Computed values

| compound | symmetry | theory | result | experiment |
|---|---|---|---|---|
| Au4Mg2Y3 | No. 38 | r2SCAN meta-GGA | Fermi-level density of states g(EF) in the presence of SOC 0.65 per eV per atom | - |
| AcO6PdPt | No. 163 | r2SCAN meta-GGA | calculated band gap with SOC 0.00 eV | - |
| LiBaLaTeO6 | F-43m | r²SCAN + SOC | VB split-off energy 0.018 eV; spin splitting of the valence band 0.00 meV; magnitude of the conduction-band spin splitting 32 meV | - |
| Rb2PbNb2O7 | Imm2 | r2SCAN meta-GGA | E above hull 0.0 meV per atom; cohesive energy 5.57 eV atom⁻¹; mass per unit volume 6.02 g/cm^3; energy of formation including the spin-orbit interaction -2.458 eV atom⁻¹ | - |
| Rh2ScY | No. 123 | r2SCAN meta-GGA | unscreened Drude plasma energy 4.73 eV; lowest bare plasma energy over all polarisations 4.67 eV; position of the lowest plasmon resonance 10.92 eV; LSPR quality factor −ε′/ε″ (λ = 633 nm) 0.47; αs (opaque sample) 40 %; luminous transmittance of a 10 nm thick film 45 % | - |
| NSc3Zn | No. 167 | r2SCAN meta-GGA | CIELAB lightness L* 73; CIE 1976 a* coordinate 0.00; b* (CIELAB color) 0.00; CIE 1976 a,b chroma 0.00 | - |
| AlMnO6Te | No. 15 | r²SCAN+U | ⟨μ_spin(Mn)⟩ including induced moments 4 μ_B | - |
| CsF6HgZn | No. 74 | HSE06 hybrid DFT | magnitude of the largest Hg magnetic moment within atomic spheres 0.29 μ_B; magnitude of the largest F magnetic moment within atomic spheres 0.16 μ_B | - |
| Ba4ClGe3NaS10 | No. 173 | r²SCAN + SOC | r2SCAN Eg w/ SOC 2.32 eV | band gap = 3.49 eV |
| Cs4CeO4 | C2/m | r²SCAN+rVV10 shifted to the HSE06 gap | refractive index n (λ → ∞) 1.95; clamped-ion dielectric permittivity ε(∞) 3.80; n(589 nm) 2.01; birefringence Δn at long wavelengths 0.090; birefringence Δn at 589 nm 0.101; νd 21 | - |
| ZrCu2P2 | P-3m1 | r2SCAN meta-GGA | Zr-site Vzz -1.19 ×10²¹ V/m²; ηQ(Zr) 0.00; absolute value of the nuclear quadrupole coupling constant of zirconium 5.05 MHz; highest ν_NQR(Zr) 1.51 MHz; Cu-site Vzz 0.92 ×10²¹ V/m²; ηQ(Cu) 0.00 | - |
| K2Bi(IO3)5 | Aem2 | r2SCAN meta-GGA | volume 17.1 Å³/atom | volume = 16.98 Å³/atom (298 K, diffraction) |